{"formula": "Y2S3", "sg": "Fddd, no. 70", "xc": "DD-r2SCANH", "calculated bandgap energy [eV]": 3.3, "measured": "Y2S3 (monoclinic, P21/m): band gap = 2.58 eV"}
{"formula": "CrB-type YSi", "sg": "Cmcm", "xc": "DFT (PBEsol)", "near-Fermi-level density of states (DOS, window half-width ≈ 0.2 eV) [states/eV per atom]": 0.532, "average electron speed at the Fermi level [10⁵ m/s]": 4.327, "Hill-averaged shear modulus GH [GPa]": 68.10, "polycrystalline Young's modulus (Hill) [GPa]": 165.1, "Poisson's ratio (Hill)": 0.212, "speed of sound (longitudinal, polycrystalline) [km s⁻¹]": 6.359}
{"formula": "V2TiC", "sg": "Cmcm, no. 63", "xc": "hybrid DFT (HSE06)", "cell volume per atom [Å³ per atom]": 11}
{"formula": "Zn4SrSi3", "sg": "P4/mmm, no. 123", "xc": "DFT (PBEsol)", "enthalpy of formation [eV atom⁻¹]": -0.2}
{"formula": "La2AsTe", "sg": "R-3m", "xc": "DFT (LDA)", "Debye temperature from elastic constants [K]": 258.9}
{"formula": "PbSi3Ge4", "sg": "R3m, no. 160", "xc": "HISS+SOC", "calculated bandgap energy [eV]": 0.0}
{"formula": "TiTa2N3", "sg": "Amm2, no. 38", "xc": "DFT (r2SCAN)", "crystal density [g/cc]": 11.96, "mean NN distance [Å]": 2.192, "lattice parameter a [Å]": 2.825, "length of lattice vector b [Å]": 2.923, "length of lattice vector c [Å]": 15.19, "average distance from the Ti site to its 6 nearest neighbors [Å]": 2.197}
{"formula": "epsilon-Ti2N", "sg": "P42/mnm", "xc": "DFT (LDA)", "lowest optical phonon frequency at Γ (imaginary shown as negative) [1/cm]": 80.30}
{"formula": "Ru3HgSiGe", "sg": "I4/mmm", "xc": "hybrid DFT (HSE06)", "cell volume per atom [Å³ per atom]": 14}
{"formula": "Sc2SbBi", "sg": "P63/mmc, no. 194", "xc": "rSCAN", "near-Fermi-level density of states (DOS, window half-width ≈ 0.2 eV) [states/eV per atom]": 0.189}
{"formula": "AlGa3N3P", "sg": "P3m1, no. 156", "xc": "PET-OMat-S (machine-learned potential)", "remark": "without LO-TO splitting", "maximum zone-center phonon frequency (no LO-TO splitting) [1/cm]": 707}
{"formula": "double perovskite NbScBa2O6", "xc": "MACE-MPA-0 (machine-learned potential)", "cell volume per atom [Å³ per atom]": 14}
{"formula": "CuRu2Nb", "sg": "Fm-3m, no. 225", "xc": "PET-MAD-S 1.6 (machine-learned potential)", "lowest optical phonon frequency at Γ (imaginary shown as negative) [1/cm]": 156.3}
{"formula": "In4GaBAs6", "sg": "C222", "xc": "DFT (r2SCAN)", "lattice parameter a [Å]": 5.778, "length of lattice vector b [Å]": 17.69, "length of lattice vector c [Å]": 5.784, "crystal density [g/cc]": 5.556, "mean NN distance [Å]": 2.419}
{"formula": "In10PN", "sg": "P2/m", "xc": "PET-OMAD-S (machine-learned potential)", "remark": "doubtful: the cells may differ in a second way, such as a distortion that only some of them made, so their differences needn't come from the stated change; without LO-TO splitting", "maximum zone-center phonon frequency (no LO-TO splitting) [1/cm]": 314}
{"formula": "AlMnGe", "sg": "I4mm, no. 107", "case": "at the lattice parameters of MnAlSi", "xc": "DFT (PBEsol)", "mean NN distance [Å]": 2.456, "average distance from the Ge site to its 14 nearest neighbors [Å]": 2.666}
{"formula": "GeBi2S2Te2", "sg": "R3m, no. 160", "xc": "vdW-DF3-opt1", "enthalpy of formation [eV atom⁻¹]": -0.3}
{"formula": "ZnNi2Y", "sg": "P63/mmc, no. 194", "xc": "SevenNet-0 (machine-learned potential)", "cell volume per atom [Å³ per atom]": 16}
{"formula": "Mo4Ta", "sg": "R-3m, no. 166", "xc": "DFT (LDA)", "near-Fermi-level density of states (DOS, window half-width ≈ 0.2 eV) [states/eV per atom]": 0.481}
{"formula": "R-Nb2O5", "sg": "C2/m, no. 12", "case": "uniaxial strain ∥ [001]: -3%, transverse dimensions constant", "xc": "DFT (r2SCAN)", "average ε∞": 5.061, "mean long-wavelength refractive index": 2.250, "measured": "unstrained Nb2O5 (B, C2/c): refractive index = 2.64 (at 632.8 nm)"}
{"formula": "CuAgSi", "sg": "F-43m, no. 216", "xc": "SevenNet-l3i5 (machine-learned potential)", "Hill-averaged shear modulus GH [GPa]": 26.53, "polycrystalline Young's modulus (Hill) [GPa]": 73.28, "elastic modulus C11 [GPa]": 134.6, "elastic modulus C12 [GPa]": 86.51, "elastic modulus C44 [GPa]": 28.33, "Poisson's ratio (Hill)": 0.381}
{"formula": "TaTlK2Se4", "sg": "I-42m, no. 121", "xc": "hybrid DFT (HSE06)", "calculated bandgap energy [eV]": 3.0}
{"formula": "Rh2CuAl3", "sg": "P4/mmm", "xc": "DFT (r2SCAN)", "resistivity ρ at 300 K [uOhm cm]": 6}
{"formula": "CuC2N2S2", "sg": "P-1, no. 2", "xc": "rVV10", "frequency of the highest optical mode at Γ in the computed cell [1/cm]": 2073, "maximum local spin moment [Bohr magnetons]": 0.342, "measured": "ordered moment = 0.3 μB (for Cu, at 1.4 K, by neutron diffraction, on a powder)"}